Calculated properties

Q: What does DFT-r2SCAN give for Ca₂Hf₃O₈ (C2/m, No. 12)?
A: The volume is 14 Å3/atom.

Task: estimate the DFT-r2SCAN result for WC (R3m, No. 160).
Answer: volume 10 Å3/atom
In experiments on WC (P-6m2), the volume is 10.38 Å³/atom (300 K, diffraction).

Q: What does DFT-r2SCAN give for Tl₂Ge₂O₇ (C2/m, No. 12)?
A: The volume is 14 Å3/atom.

Task: estimate the r2SCAN+U result for K2Fe2SiO6 (P43).
Answer: volume 16 Å3/atom